First-principles data

At the revPBE0 level, NiN4H6O4 (C2/m) (at 6 GPa) shows a calculated smallest direct gap of 4.184 eV and a median energy of the optical transitions of 10.53 eV. According to DFT (PBEsol), Nb$_2$TaV$_2$Al (C2/m) (+3% shear deformation between [001] and [010]) has a density of states within about 0.2 eV of the Fermi level of 0.940 states/eV per atom, an energy relative to the unstrained cell of 3.234 meV/atom and a shear stress of 2.189 GPa. According to MACE-MPA-0 (machine-learned potential), rutile VO$_2$ (-0.75% uniaxial deformation along [110]) has a volume of 10.3 Å³ per atom. In the lab, unstrained VO2 (P42/mnm) shows a volume of 9.77 Å³/atom (diffraction). At the DFT (PBEsol) level, Y$_4$Pt$_4$GaSn (P4/mbm) shows a density of states within about 0.4 eV of the Fermi level of 0.565 states/eV per atom and an energy relative to the P4/m order of -1.030 meV/atom.